Crystal; Symmetry; System; Theory; Remark; Highest phonon wavenumber at q = 0 (without LO–TO splitting) [cm-1]; expt.
CuCo₂Al₃; No. 123; -; PET-OMat-S (machine-learned potential); without LO-TO splitting; 360; -
Cu2ZnSiS4; Pc; +2% uniaxial strain along [100]; PBEsol; without LO-TO splitting; 497; -
TaNb₃C₂N₂; No. 156; -; SevenNet-0 (machine-learned potential); without LO-TO splitting; 622; -
LaCuAl₂Ga; No. 107; ε_biax = -1.5% in the (001) plane; r2SCAN; without LO-TO splitting; 295; -
V6MoRh; Cmmm; -; PBEsol; without LO-TO splitting; 311; -
w-boron nitride; -; +2.25% shear deformation between [112̄0] and [11̄00]; HSE06; without LO-TO splitting; 1157; unstrained BN (hexagonal, AA' stacking, P63/mmc): highest zone-centre phonon = 1366 cm⁻¹ (Raman spectroscopy)
Hf3S2; I4/mmm; -; r2SCAN+D3(BJ); without LO-TO splitting; 311; -
Nb₃SeO₈; No. 12; -; r2SCAN+D3(BJ); without LO-TO splitting; 687; -
ScIn2N3; P-3m1; -1.5% biaxial strain in the (0001) plane; PBEsol; without LO-TO splitting; 602; -
NbVFe; No. 74; ε_biax = +1.2% in the (010) plane; PET-OMat-S (machine-learned potential); without LO-TO splitting; 353; -
Ta₃Ru₄Cu; No. 47; [001] axis strained uniaxially by +3%; PBEsol; without LO-TO splitting; 232; -
Mg₂Be₃S₂Se₃; No. 160; -; PBEsol; without LO-TO splitting; 605; -
CdZn2S3; I-4m2; -; PBEsol; without LO-TO splitting; 317; -
MgY3C; Pm-3m; -; r2SCAN; without LO-TO splitting; 256; -
CaCo₂O₆; No. 162; +2.25% axial strain along [112̄0] at fixed cross-section; PET-OMat-S (machine-learned potential); without LO-TO splitting; 622; -
CaCu₂Se₂; No. 164; -; GAM; without LO-TO splitting; 186; -
AlB₂ (aluminium diboride); No. 191; -; HISS; without LO-TO splitting; 1041; highest zone-centre phonon = 980 cm⁻¹ (hexagonal AlB2-type, Raman scattering)
CaSF; No. 12; fixed BaSF cell; LDA; without LO-TO splitting; 464; -
Ni₂CuAl; No. 123; -; SOGGA11; without LO-TO splitting; 287; -
Rb2KInBr4; P2/m; -1% uniaxial strain along [001]; PBEsol; without LO-TO splitting; 119; -
VCo; No. 221; -; HSEsol; without LO-TO splitting; 263; -
CsBiS₂; No. 160; -; PBEsol; without LO-TO splitting; 249; -
Heusler Co₂MnGa; -; [111] axis strained uniaxially by +4.5%; HISS; "doubtful; without LO-TO splitting"; 248; Co2MnGa (Fm-3m): highest zone-centre phonon = 260 cm⁻¹ (film, room-temperature infrared reflectance and transmittance)
BaWO₃; No. 221; -; MACE-MPA-0 (machine-learned potential); without LO-TO splitting; 461; -